Simulation summary

* ZnIBr (space group I212121): r²SCAN, static, by perturbation theory static powder d_eff 5.61 pm/V, static SHG d_max (parallel polarizations) 7.67 pm/V
* NH3 (space group P63/mmc): r²SCAN+rVV10 heat of formation -0.3 eV atom⁻¹
* ZnGeSbP (space group P222₁): HSE06 hybrid DFT calculated band gap 1.3 eV
* orthorhombic trithallium lead pentabromide: r²SCAN+rVV10 calculated band gap 3.3 eV
* tin arsenide (space group Pm-3m): r2SCAN meta-GGA theoretical density 7.11 g/cc, energy above the lowest-energy combination of other phases 399 meV atom⁻¹, E_coh per atom 2.74 eV atom⁻¹, total DOS at the Fermi energy 0.54 per eV per atom
* BaCuSn₂ (space group Cmcm): r2SCAN meta-GGA solar absorptance of a flat surface 47 %, −ε_1/ε_2 at 800 nm 0.00, R(800 nm) 51 %, light transmittance τ_v of a layer of thickness 10 nm under daylight illumination 32 %, reflectance difference between polarizations at 800 nm 14 points
* Cs₂AuF (space group Pmmm): r²SCAN+rVV10 heat of formation -1.6 eV atom⁻¹
* Cs₂W₃O₉(TeO₃) (space group P6₃), element: Te: r²SCAN, harmonic lowest Γ-point optical phonon frequency (r2SCAN, negative if imaginary) 27 cm^-1, r2SCAN maximum zone-center phonon frequency without the nonanalytic correction 972 cm^-1, lowest phonon frequency at cell-doubling wave vectors from r2SCAN (negative values denote imaginary modes) 20 cm^-1, softest unstable phonon frequency calculated with the r2SCAN functional (negative, or 0 if there is none) 0 cm^-1, maximum phonon frequency (r2SCAN) 976 cm^-1, r2SCAN phonon frequency averaged over all modes 350 cm^-1
* Ac₂Th₂O₆Te (space group P4/nmm): r2SCAN meta-GGA effective mass of electrons 0.93 m_e
* SrZnBi2 (space group I4/mmm): r²SCAN+rVV10 mean atomic volume 29 Å³/atom
* Sr3Zr2O7 (space group Cmc21), gap: G0W0: the Bethe-Salpeter equation (on r²SCAN's bands, from G0W0's gap) calculated excitation energy of the lowest bright exciton (using the G0W0 quasiparticle gap) 5.53 eV
* CaScTaN₃ (space group P3m1): r²SCAN+rVV10, for the best-conducting or the mean polarisation ħω at interband Im ε = 1 (best-conducting or mean polarization) 1.22 eV, lowest plasmon energy for the most conductive or the average polarisation 1.37 eV
* Hg2S2O7 (space group C2/c): r²SCAN+rVV10 heat of formation -1.1 eV atom⁻¹
* RbPS₃ (space group R3m): r²SCAN+rVV10 heat of formation -0.7 eV atom⁻¹
* Nd₄Cu₃Sb₄As₄ (space group P-42m): r2SCAN meta-GGA (remark: 4f moments left out) net magnetic moment μ 0.0 Bohr magnetons per atom
* gamma-potassium nitrate: r2SCAN meta-GGA ion-clamped dielectric constant 2.14, lowest optical phonon frequency ω_opt(Γ) 113 cm^-1, highest phonon frequency at Γ with the non-analytical term correction 1462 cm^-1, average frequency ω_avg of the polar lattice vibrations 145 cm^-1
* CuCdCl3 (space group R-3c): r²SCAN+rVV10 theoretical density 4.24 g/cc, E_coh per atom 2.95 eV atom⁻¹
* Li₂PtSi (space group F-43m): r²SCAN, for the best-conducting or the mean polarisation (remark: above a zero of ε1 at 3.16 eV that is too damped to count) lowest plasmon energy for the most conductive or the average polarisation 17.73 eV
* sulvanite-type copper tantalum selenide: HSE06 hybrid DFT calculated band gap 2.4 eV; vs observed: band gap 2.43 eV (powder, optical absorption)
* Li₄ZnAs₂ (space group R3m): an optimally tuned hybrid with spin-orbit coupling calculated band gap 1.5 eV
* CsCl-type TiTc: isotropic Eliashberg theory in PBEsol superconducting critical temperature T_c from the isotropic Eliashberg equations 0.5 K
* LiAgBr2 (space group R-3m): HSE06 hybrid DFT calculated smallest direct band-gap energy E_g,dir 3.89 eV
* RaThTe₄ (space group P2₁): r²SCAN+rVV10 theoretical density 7.70 g/cc, energy above the lowest-energy combination of other phases -13 meV atom⁻¹, E_coh per atom 4.45 eV atom⁻¹
* Y2SbI2 (space group P-3m1): r²SCAN+rVV10 heat of formation -1.5 eV atom⁻¹
* Sr2Pt (space group Pnma), wavelength: 633, thickness: 10: r2SCAN meta-GGA b* 19, C*_ab 20, solar absorptance of a flat surface 49 %, light transmittance τ_v of a layer of thickness 10 nm under daylight illumination 46 %, photon-energy span of the hyperbolic band 0.00 eV, reflectance difference between polarizations at 633 nm 11 points
* RbNaH₃ (space group Pm-3m): BEEF-vdW theoretical density 1.92 g/cc, total DOS at the Fermi energy 0.35 per eV per atom
* SrHCl (space group P4/nmm): r²SCAN+rVV10 mean atomic volume 19 Å³/atom; vs observed: volume 19.50 Å³/atom (diffraction)
* TlInCl₂ (space group Amm2): r²SCAN+rVV10 calculated smallest direct band-gap energy E_g,dir 1.82 eV
* TaSiTe (space group P4/nmm): r²SCAN+rVV10 theoretical density 8.88 g/cc, energy above the lowest-energy combination of other phases 57 meV atom⁻¹, E_coh per atom 5.65 eV atom⁻¹, total DOS at the Fermi energy 0.39 per eV per atom
* B2 YRh: r2SCAN meta-GGA theoretical density 7.99 g/cc, energy above the lowest-energy combination of other phases -81 meV atom⁻¹, E_coh per atom 5.65 eV atom⁻¹, total DOS at the Fermi energy 0.44 per eV per atom
* PbCd(CO3)2 (space group R-3): DD-r²SCANH with spin-orbit coupling calculated band gap 6.2 eV
* antifluorite diiridium phosphide: r2SCAN meta-GGA line resistivity at 8 nm linewidth and 300 K (square cross-section, r2SCAN) 13.0 μΩ cm